Calculated properties

Compound	Space group	Case	experiment	Method	Remark	Result
Nb3Ni2	I4/mmm	-	-	MACE-MPA-0 (machine-learned potential)	-	volume per atom 15.3 Å3/atom
HgBi2F8	C2/m	-	-	DFT-HSE06	without LO-TO splitting	highest Γ-point phonon frequency 510 cm^-1
HfTiHg	P4/nmm	on the lattice of HfTiAg	-	DFT-HSE06	without LO-TO splitting	highest Γ-point phonon frequency 295 cm^-1
Zr2NbRuN4	Pmm2	-	-	PBEsol+DMFT	-	largest lasting magnetic moment of any d shell in the paramagnetic regime 0.168 Bohr magnetons; largest unscreened (instantaneous) d-shell local moment 1.558 Bohr magnetons; QP mass enhancement 1.111
CuIn4AlS8	P-42m	-	-	DFT-r2SCAN	doubtful	m_h* (harmonic average over directions) 2.356 m₀
CaAl2O4	P21/m	-	CaAl2O4 (orthorhombic): formation enthalpy = -2326 kJ/mol, or -3.444 eV/atom	MACE-MPA-0 (machine-learned potential)	-	E_f -3.19 eV/atom
SrIrCuZn	R3m	-	-	DFT-HSE06	-	volume per atom 21.5 Å3/atom
In4GeS3	I4/mmm	-	-	DFT-HSE06	without LO-TO splitting	highest Γ-point phonon frequency 215 cm^-1
NaSnSb	R3m	-	-	mBEEF	-	E_f -0.27 eV/atom
NaAlSe2S	Cm	-	-	HSEsol	-	computed direct gap E_g,dir 0.921 eV; m_h* (harmonic average over directions) 0.151 m₀
ZrTe	P4/nmm	-	ZrTe (P-6m2): volume = 23.63 Å³/atom (diffraction)	rVV10	-	volume per atom 26.4 Å3/atom
SrZnAsI	R-3m	-	-	rVV10	-	lowest optical-branch frequency at the BZ center (negative for an imaginary mode) 21.51 cm^-1
chalcopyrite CuBSe2	-	-	-	DFT-PBEsol	-	lowest optical-branch frequency at the BZ center (negative for an imaginary mode) 74.76 cm^-1; relative permittivity ε_r (electronic contribution, averaged over directions) 9.951; directionally averaged long-wavelength refractive index 3.155
KSrSb	P4/nmm	cell parameters taken from KCaSb	-	DFT-r2SCAN	-	photon energy at which the absorption coefficient reaches 10 μm⁻¹ 2.442 eV; reflectance at 589 nm 26.00 %; index of refraction n for 589 nm light 3.061; extinction coefficient k at 589 nm 0.231; index of refraction n for 193 nm light 0.737; extinction coefficient k at 193 nm 1.368
HgIn2Te2Se2	P2	-	-	RPA@r2SCAN	-	E_f -0.44 eV/atom
Y2S2Te	P-3m1	-	-	DFT (LDA)	-	E_f -1.98 eV/atom
MgZr2Al	P4/mmm	-	-	DFT-PBEsol	-	θ_D^el 371.7 K
TaGe2	P6222	+2.25% shear strain between [0001] and [1-100]	-	MACE-MPA-0 (machine-learned potential)	-	total energy per atom referenced to zero strain 2.648 meV/atom; stress in shear 2.321 GPa
Tl2AsBi	I-42d	-	-	DFT-PBEsol	doubtful; metallic, and in good metals electrons carry most of the heat; the lattice part leaves out scattering by electrons, so may be too high	directionally averaged lattice thermal conductivity κ_L at 300 K 0.496 W/(m K); lattice thermal conductivity perpendicular to the c axis at 300 K 0.529 W/(m K); mean κ_lat of the monoisotopic crystal at T = 300 K 0.496 W/(m K)
SnBr2I2	C2/c	-	-	r2SCAN+D3(BJ)	-	lowest optical-branch frequency at the BZ center (negative for an imaginary mode) 18.53 cm^-1
Mn6N	P-31m	-	-	DFT-r2SCAN	-	volume per atom 9.8 Å3/atom
KAsTe2	R3m	-	-	DFT-PBEsol	doubtful	relative permittivity ε_r (electronic contribution, averaged over directions) 16.48; directionally averaged long-wavelength refractive index 4.059
AgCuZnSiTe2Se2	P1	-	-	DFT-HSE06	-	computed VBM–CBM gap 1.64 eV
Ga2Te3	Imm2	-	-	DFT-r2SCAN	without LO-TO splitting	highest Γ-point phonon frequency 227 cm^-1